Calculated properties

β-LiAl (space group Fd-3m) was studied in PET-OMat-S (machine-learned potential), where its volume equals 15.9 Å³ per atom.

Experimentally, CdI2 (P3m1) has a volume of 35.48 Å³/atom (diffraction). 2H-CdI2 (space group P-3m1) was studied in PET-OMAD-S+D3(BJ) (machine-learned potential), where its volume equals 32.2 Å³ per atom.

Al₇Cu (space group R3̄m) was studied in EAM (force field), where its volume equals 16.1 Å³ per atom.

When Pt2Nb (Immm) is measured, the volume is 15.60 Å³/atom (diffraction). Within MACE-MPA-0 (machine-learned potential), Pt₂Nb (space group Immm) is found to have a volume of 16.3 Å³ per atom.

In the lab, NbNi3 (I4/mmm) shows a volume of 12.14 Å³/atom (diffraction). Within PET-OMat-S (machine-learned potential), γ''-NbNi₃ is found to have a volume of 12.4 Å³ per atom.

Within r²SCAN, ScY₃B₈ (space group P6/mmm) is found to have a volume of 11.7 Å³ per atom.

Within vdW-DF-cx, Bi2O2BrCl (space group Imma) is found to have a volume of 19.5 Å³ per atom.

Within GFN1-xTB (tight binding), InGa2Al3As6 (space group Cm) is found to have a volume of 22.9 Å³ per atom.

Within PBE+D3(BJ), Bi3SbTe6 (space group Cm) is found to have a volume of 32.9 Å³ per atom.

GeSi₂N₄ (space group Pm) was studied in PBEsol, where its volume equals 11.1 Å³ per atom.

GaAl₅PN₅ (space group Cm) was studied in PBEsol, where its volume equals 11.9 Å³ per atom.

As measured, InSb (F-43m) has a volume of 33.85 Å³/atom (diffraction). β-tin-type indium antimonide was studied in PBEsol, where its volume equals 26.8 Å³ per atom.

Within PBEsol, Al3GaAs4 (space group P-43m) is found to have a volume of 22.9 Å³ per atom.

TbYAl8 (space group Imm2) was studied in PBEsol, where its volume equals 18.5 Å³ per atom.

iron palladium (space group R3̄m) was studied in PBEsol, where its volume equals 13.3 Å³ per atom.

In experiments on GeO2 (P42/mnm), the volume is 9.22 Å³/atom (diffraction). cristobalite-type germanium dioxide (space group P4₁2₁2) was studied in SevenNet-l3i5+D3(BJ) (machine-learned potential), where its volume equals 14.6 Å³ per atom.

Within LDA, VTiNb₂O₈ (space group Cm) is found to have a volume of 12.3 Å³ per atom.

Measurements on Cd3Mg (P63/mmc) find a volume of 21.22 Å³/atom (diffraction). D019 Cd₃Mg (space group P6₃/mmc) was studied in PET-OMat-S (machine-learned potential), where its volume equals 22.0 Å³ per atom.

Experiment gives Sn (I41/amd) a volume of 27.05 Å³/atom (diffraction). Within PET-OMAD-S (machine-learned potential), tin (space group P6₃/mmc) is found to have a volume of 34.8 Å³ per atom.

Experiment gives AgP2 (P21/c) a volume of 18.76 Å³/atom (diffraction). Within PBE+D3, silver diphosphide (space group P2₁/c) is found to have a volume of 18.9 Å³ per atom.

In experiments on CO2 (Pa-3), the volume is 14.82 Å³/atom (150 K, diffraction). alpha-cristobalite-like carbon dioxide was studied in PBE, where its volume equals 7.8 Å³ per atom.

Within PBEsol, Zr₄CN (space group Cmmm) is found to have a volume of 16.2 Å³ per atom.

Ti3Co3SiGe2 (space group P-6) was studied in MACE-MPA-0 (machine-learned potential), where its volume equals 13.5 Å³ per atom.

Sn₃Ge₃Se₂STe₃ (space group Cm) was studied in MACE-MPA-0 (machine-learned potential), where its volume equals 28.2 Å³ per atom.

Al₈As₃PSb₄ (space group I4̄m2) was studied in PBE, where its volume equals 26.5 Å³ per atom.

Within SevenNet-l3i5 (machine-learned potential), spinel cadmium gallate is found to have a volume of 11.9 Å³ per atom.

Within PBEsol, Ni₂CoSi₆ (space group Immm) is found to have a volume of 12.8 Å³ per atom.

Within SevenNet-l3i5 (machine-learned potential), AgCuAs2S2 (space group Pmn21) is found to have a volume of 21.9 Å³ per atom.

Within LDA, SnGe₂O₆ (space group C222) is found to have a volume of 17.9 Å³ per atom.

Si₂CGe (space group Pmn2₁) was studied in PET-OMAD-S (machine-learned potential), where its volume equals 14.7 Å³ per atom.

Within PBEsol, CsRb3H4 (space group Pm-3m) is found to have a volume of 27.4 Å³ per atom.

VTa₂C₃ (space group P3̄m1) was studied in PBE, where its volume equals 10.5 Å³ per atom.